Computed values

Ba3Fe2Mn3O12 (space group P-62m) was studied in PBE+U, where its largest spin moment on one atom equals 3.990 μB. Within rSCAN, Au2NdGe2 (space group I4/mmm) is found to have a largest spin moment on one atom of 2.918 μB. LiMoP2O8 (space group P21/c) was studied in DFT (PBEsol), where its largest spin moment on one atom equals 0.497 μB. FePb2TaO6 (space group Fm-3m) was studied in DFT (PBE) (remark: not the ground state), where its largest spin moment on one atom equals 4.018 μB. In experiments on FePb2TaO6 (alloy, R3m), the ordered moment is 3.08 μB (for Fe, 10 K, neutron powder diffraction). MnO2 (space group P4_2nm) ((001) in-plane biaxial strain of +1%) was studied in DFT (PBE), where its largest spin moment on one atom equals 2.513 μB, its energy relative to the unstrained cell equals 1.903 meV/atom and its mean in-plane stress, positive in tension equals 3.569 GPa. In the lab, unstrained MnO2 (P42/mnm) shows an ordered moment of 2.34 μB (for Mn). Within r2SCAN+rVV10, an atomically thin sheet of FeCr2InO4Cl4 (remark: not the ground state) is found to have a largest spin moment on one atom of 3.887 μB. ZnMnS2 (space group Cm) was studied in r2SCAN+rVV10, where its largest spin moment on one atom equals 4.084 μB. NiCoF4 (space group Cmmm) was studied in hybrid DFT (HSE06), where its largest spin moment on one atom equals 2.779 μB.